{"formula": "CsTlCdBr4", "sg": "Ama2", "xc": "PBE", "V/N [A^3/atom]": 44.3}
{"formula": "orthorhombic PrCuGa", "sg": "Imm2, no. 44", "xc": "r²SCAN", "V/N [A^3/atom]": 20.8}
{"formula": "tetragonal HfZrSi₂Se₂", "sg": "P4/nmm, no. 129", "xc": "r²SCAN", "V/N [A^3/atom]": 18.6}
{"formula": "Tc3O8Cl2", "sg": "C2/m", "xc": "r2SCAN+rVV10", "V/N [A^3/atom]": 16.5}
{"formula": "cubic GdMg₃", "sg": "Fm3̄m, no. 225", "experiment": "volume = 24.41 Å³/atom (diffraction)", "xc": "r2SCAN+rVV10", "V/N [A^3/atom]": 24.4}
{"formula": "orthorhombic RbCr₂H₅S", "sg": "Amm2, no. 38", "xc": "r²SCAN", "V/N [A^3/atom]": 17.1}
{"formula": "Hf2CuBr", "sg": "P4/nmm", "xc": "PBE", "V/N [A^3/atom]": 21.5}
{"formula": "BeSO4", "sg": "P3121", "experiment": "BeSO4 (I-4): volume = 11.59 Å³/atom (diffraction)", "xc": "r²SCAN", "V/N [A^3/atom]": 10.6}